DFT results

hybrid DFT (HSE06) gives Mg_In in InCd2LiTe4 (space group I-42m) (1 in 4) (remark: doubtful: it includes the strain energy of another functional's geometry) a substitution energy of 0.38 eV.

DFT (r2SCAN) predicts that schreibersite (NiFe2P) has a density of states within about 0.4 eV of the Fermi level of 0.618 states/eV per atom, a spin polarisation near the Fermi level of -46.75 % and a largest spin moment on one atom of 2.750 μB.

DFT (r2SCAN) predicts that NbZr3HfN5 (space group R3m) has a lattice constant a of 3.211 Å and a lattice constant c of 39.25 Å.

DFT (r2SCAN) predicts that In_Ge in Ba2GeP2 (space group P21/c) (1 in 8) has a calculated gap between filled and empty levels of 0.257 eV.

PBEsol+DMFT predicts that a neutral vanadium-on-Mo antisite (site 2 of 3) in VMo3Se3Te5 (space group P3m1) (36-atom cell) has a largest lasting moment of a d shell in the paramagnet of 0.796 μB and a largest instantaneous moment of a d shell of 1.985 μB.

MACE-MPA-0 (machine-learned potential) predicts that Si_In in Ni3Sn-type InTi3 (1 in 6) has a substitution energy of -1.11 eV.

MACE-MPA-0 (machine-learned potential) predicts that Ga2InBAs4 (space group Cm) has a bulk modulus of 64 GPa.

r2SCAN+D4 gives Cd6SSe2Te3 (space group Cm) (remark: doubtful: it includes the strain energy of another functional's geometry) a formation energy of -0.64 eV/atom.

HSE06+D3(BJ) predicts that a sheet of Nb3WSe8 (space group Cm) (2 layers) has a calculated band gap of 0.00 eV.

DFT (LDA) predicts that a two-dimensional structure of MoWS3Se (space group C2/m) (2 layers) has an electron affinity of 4.63 eV.

HSEsol gives the (10-10) surface of ScV2B6 (space group P6/mmm) (13.6 Å film) a calculated band gap of 0.00 eV.

BEEF-vdW predicts that a (110) slab of NiRh2Cs2S4 (about 8 Å thick (on the ordered crystal's own axes)) has a work function of 3.98 eV.

PBEsol+D3 predicts that La_Ga^× in rhombohedral perovskite lanthanum gallium oxide (30-atom cell) has a calculated widest gap near the Fermi level of 3.640 eV and a calculated gap between filled and empty levels of 3.640 eV. As measured, undoped LaGaO3 (Pnma) has a band gap of 4.4 eV.

DFT (r2SCAN) predicts that the (110) surface plane of IrFe5 (space group P4/mmm) (7.9 Å film) has a surface energy of 2.56 J/m2.

HISS predicts that the (11-20) surface plane of YNaSSe (space group R3m) (6.0 Å film) has an ionization potential of 5.30 eV.

DFT (PBEsol) predicts that Sr substituting for Y (next to 12 Ni and 4 Y) in Y3Ni8Ag (space group R3m) (1 in 9) has a substitution energy of 1.61 eV.

DFT (r2SCAN) gives Mo_W in Al3W (space group Pmm2) (1 in 8) a substitution energy of -0.41 eV.

r2SCAN+rVV10 gives CdMgO2 (space group Pmmn) a volume of 11.2 Å³/atom.

DFT (r2SCAN) gives CoLaC (space group P42/mmc) a density of states within about 0.4 eV of the Fermi level of 0.660 states/eV per atom.

DFT (LDA) gives a sheet of Hf3Ti2S10 (space group C2/m) (1 layer) a calculated band gap of 0.43 eV.

DFT (PBEsol) gives the (10-10) surface of FeNi2 (space group P-62m) (11.7 Å film) a work function of 4.92 eV.

DFT (r2SCAN) gives the (100) surface plane of ZnCd4Te5 (space group I-4) (5.1 Å film) a surface energy of 0.42 J/m2.

hybrid DFT (HSE06) predicts that Ge_In (site 2 of 6) in In6NP4As (space group P3m1) (1 in 18) has a calculated gap between filled and empty levels of 0.000 eV.

DFT (r2SCAN) predicts that a neutral Nb vacancy in Zr2NbCN2 (space group I4/mmm) (30-atom cell) has a density of states within about 0.4 eV of the Fermi level of 0.211 states/eV per atom.

DFT (r2SCAN) gives O_N (site 2 of 3) in TiHf5C3N3 (space group P3m1) (1 in 9) a lattice constant a of 3.217 Å, a lattice constant c of 15.70 Å, a mean distance from the doped site to its 6 nearest neighbours of 2.376 Å and a change in volume per atom of 0.179 %.

hybrid DFT (HSE06) gives Al5Co4Nb (space group P4/mmm) a density of states within about 0.4 eV of the Fermi level of 0.291 states/eV per atom.

mBEEF gives In_i^× in Al3GaInP5 (space group Cm) (30-atom cell, from the pure elements) (remark: doubtful: it includes the strain energy of another functional's geometry) a formation energy of 5.12 eV.

SOGGA predicts that a two-dimensional structure of PdSe6I2 has an electron affinity of 4.42 eV.

HISS gives the (101) surface plane of InCo2Ti2 (space group P4/mbm) (10.7 Å film) a work function of 3.72 eV.

hybrid DFT (HSE06) predicts that ZnCP2 (space group I-42d) has a formation energy of 0.50 eV/atom.

PET-OMAD-S (machine-learned potential) predicts that a neutral Hg-on-S antisite in Hg4SSeTe2 (space group I-42m) (32-atom cell, from the pure elements) has a formation energy of 1.24 eV.

DFT (PBEsol) predicts that the (001) surface plane of Cr2NiS4 (space group C2/m) (10.3 Å film) has a density of states within about 0.2 eV of the Fermi level of 0.576 states/eV per atom, a spin polarisation near the Fermi level of 7.02 % and a largest spin moment on one atom of 2.115 μB.